Calculated properties

Compound; Symmetry; Case; Method; Remark; Result; measured
MgCuAs; Pnma; -; DFT (r2SCAN); -; mean atomic volume 16.2 Å³/atom; volume = 16.40 Å³/atom (diffraction)
zircon (ZrSiO4); -; (100)-oriented surface; DFT (r2SCAN); -; E_ads(H2O) -1.04 eV; -
Sb8Se3S9; P-1; -; HSE06+D3; -; theoretical E_gap 1.63 eV; -
AlInCu2SeS3; P1; Co dopant on an In site; the study of a defect (r²SCAN, against HSE06's band edges); -; "defect formation energy at mid-gap under the most favorable growth conditions 0.17 eV; E_form (lowest-energy defect site, midgap EF, growth conditions favouring the defect) 0.17 eV"; -
Fe4Hf4Ge7(100); I4/mmm; -; DFT (r2SCAN); on the Ge side of (100), with the saddle 0.92 eV below the gas; ΔE‡_diss from H2O(g) (r²SCAN) 0.00 eV; -
SnZnTl2Te4; I-42m; -; hybrid DFT (HSE06); -; "theoretical lowest direct bandgap 1.04 eV; theoretical band gap including spin-orbit coupling 0.84 eV; ρ 6.99 g/cm^3; energy relative to competing phases -4 meV/atom"; -
Hf3ZnN; Cmcm; face: (0 1 0); DFT (r2SCAN); -; "surface energy of the most stable (010) termination 1.99 J m⁻²; WF of the (010) termination with the lowest surface energy 4.09 eV"; -
Sc2Ni2Tl; Cmmm; -; DFT (r2SCAN); -; "ρ 7.79 g/cm^3; energy relative to competing phases 4 meV/atom; energy of cohesion 4.33 eV per atom; DOS(EF) 0.56 per eV per atom"; -
CaCu5-type Pt5Sr; -; -; DFT (r2SCAN); -; total magnetic moment per atom 0.00 Bohr magnetons per atom; -
ScBiS3; R3c; -; hybrid DFT (HSE06); -; "theoretical lowest direct bandgap 2.46 eV; theoretical band gap including spin-orbit coupling 1.61 eV"; -
OsSbTe; P21/c; -; HSE06, intrinsic part, bands filled at 300 K; -; "spin Hall conductivity (HSE06) -1 ħ/e S/cm; collinear spin Hall conductivity from HSE06 with spins parallel to the spin current 5 ħ/e S/cm"; -
BiVO4; Pbcn; -; DFT (r2SCAN); -; total magnetic moment per atom 0.00 Bohr magnetons per atom; -
Ba2CuHgO4; P4/mmm; (110) surface; DFT (r2SCAN); may be polar; specific surface energy 1.11 J m⁻²; -
FeMnAs; P-62m; -; DFT (r2SCAN); -; bulk modulus 84 GPa; -
NiPr3; Pnma; -; DFT (r2SCAN); -; "ρ 6.74 g/cm^3; energy relative to competing phases -4 meV/atom; DOS(EF) 0.94 per eV per atom"; -
tristrontium dinitride; Ia-3; -; DFT (r2SCAN); -; mean atomic volume 23.0 Å³/atom; -